In the lab, KFeO2 (Pbca) shows a volume of 15.55 Å³/atom (diffraction). Within r2SCAN+U, KFeO2 (Ama2) is found to have a volume of 17.9 Å³/atom.

Within PBE linear response, Zr2FeAl3 (R-3m) (transition: Curie) is found to have a Weiss constant θ from linear-response Jij of 253 K.

tetragonal Na3 Pb5 (I-42d) (NSP calculation) was studied in r²SCAN, where its volume equals 28.9 Å³/atom.

orthorhombic Cr2 Fe3 Ni1 Pt2 (Fmmm) was studied in r²SCAN, where its density equals 11.48 g/cc, its formation energy ΔEcp relative to the most competing phases equals 77 meV atom⁻¹, its cohesive energy equals 4.82 eV atom⁻¹ and its DOS at EF equals 0.64 per eV per atom.